DFT results

crystal  symmetry  system  theory  remark  result  measured
orthorhombic S3 Se1 Te1 Zn5  Imm2  -  DFT-PBEsol  without LO-TO splitting  ω$_{max}$(Γ) 311 cm^-1  -
orthorhombic Ge3 Si2 Sn1  Imm2  (010) facet, H-terminated 12.1 Å slab  DFT-PBEsol  -  IP 4.2 eV  -
trigonal C1 N2 Ti2 V1  P3m1  neutral vacant Ti site (Va$_\text{Ti}$) (next to 6 N), 24-atom simulation cell, with respect to the elemental phases  DFT-PBE  doubtful: it includes the strain energy of another functional's geometry  defect formation enthalpy ΔH$_f$ 3.2 eV  -
rhombohedral Bi1 I6 Sb1  R3  ultrathin sheet, N = 2 layers  PBE+D3  -  calculated energy gap 2.2 eV  -
Ca2CdC3N6  C2/m  -  MACE-MPA-0 (machine-learned potential)  -  enthalpy of formation -0.7 eV per atom  -
CaZn2Sb2  P-3m1  (11-20) surface, 4.4 Å film  DFT-PBEsol  -  surface formation energy 0.5 J/m^2  -
orthorhombic Ge1 O4 Zr1  Cmmm  (010) facet, slab thickness = 13.4 Å  HSE06@PBE  -  electron affinity 5.5 eV  -
NiAs-type IrSn  -  -  DFT-PBE  doubtful: it includes the strain energy of another functional's geometry  enthalpy of formation -0.2 eV per atom  -
orthorhombic vanadium dioxide (VO$_2$)  Pnma  neutral F interstitial (F$_\text{i}$), 24-site supercell  DFT-PBEsol  -  net μ$_{spin}$ per cell 6.999 μB; highest spin moment of any atom 1.099 μB  -
arsenic selenide (As$_2$Se$_3$)  -  ultrathin sheet  DFT-PBE  -  IP 5.0 eV  -
monoclinic Al5 As4 Ga1 P2  Cm  -  PBEsol+D3(BJ)  doubtful  average electron effective mass 0.32 m_e  -
rhombohedral O12 Sc4 Ti2 Zr1  R-3  -  SevenNet-0+D3(BJ) (machine-learned potential)  -  enthalpy of formation -3.4 eV per atom  -
rhombohedral cadmium(II) chloride (CdCl$_2$)  R-3m  -  DFT (LDA)  -  V/N 23 Å³/atom  volume 24.94 Å³/atom (diffraction)
monoclinic As5 In6 Sb1  Pm  neutral Sb interstitial (Sb$_\text{i}$), 24-atom simulation cell, with respect to the elemental phases  r2SCAN+SOC  doubtful: it includes the strain energy of another functional's geometry  defect formation enthalpy ΔH$_f$ 3.3 eV  -
gamma-gallium(II) selenide  R3m  ultrathin sheet, N = 2 layers  LDA+SOC  -  electron affinity 4.3 eV  GaSe (phase not stated): electron affinity 3.35 eV
tetragonal O4 Ru1 W1  P-42$_1$m  (100) facet, slab thickness = 4.8 Å  DFT-r2SCAN  -  IP 5.2 eV  -